Al3InAsSb3 on Ga3InSb4 at +0% strain, cation first was studied in HSE06 with PBE spin-orbit shift and PBE potential alignment (remark: positive if it keeps its carrier in the second material), where its valence band offset (VBO) equals 0.371 eV and its conduction band edge offset equals 0.241 eV. Se in Al48N48 at +1.3% strain was studied in HSE (32% exact exchange) with Kumagai-Oba charge correction, where its (+1/−1) charge transition level (CTL) depth equals 0.328 eV and its optical ionisation energy equals 1.23 eV. SrZnO2 (Pnma) was studied in r2SCAN+rVV10, where its ΔEf equals -2.4 eV atom⁻¹. Within r2SCAN+rVV10, a (110)-oriented Cs2YbCl4 surface (I4/mmm) is found to have a surface energy σ of 0.4 J/m^2. a (010)-oriented ScGa surface (Cmcm) was studied in GGA-PBE, where its surface energy σ equals 0.9 J/m^2. BaAg2Al2 (I4/mmm) was studied in GGA-PBE, where its total density of states (TDOS) at EF equals 0.55 per eV per atom. Within r2SCAN+rVV10, CaCu5-type ThIr5 is found to have a magnetic moment per atom of 0.0 μB per atom. lithium-doped ZnTe with a dopant concentration of 10^16 cm⁻³, annealed at 500 °C after growth at 780 °C, an anion share of 1 and a hydrogen partial pressure of 10^−1 bar was studied in VASP (PBEsol with hybrid band edges), where its common logarithm of the number of holes per cubic centimeter equals 17.18, its decimal logarithm of the compensation charge density in cm⁻³ equals 14.34 and its chemical potential excess over saturation equals -1.01 eV. RhSbF8 (P-1) was studied in r2SCAN+rVV10, where its ΔEf equals -2.2 eV atom⁻¹. Within r²SCAN, AgTaF6 (P4_2/mcm) is found to have a volume of 15 Å3/atom. Experimentally, it has a volume of 14.98 Å³/atom (diffraction). Within r2SCAN+rVV10, Mo5GeB2 (I4/mcm) is found to have a volume of 13 Å3/atom. Within our DFT code (PBEsol), Si: silicon with 1 C, 2 N and 1 H added, and 1 Si removed, in charge state +1, structure 4f4a09 is found to have an E − E_initial of 0.58 eV.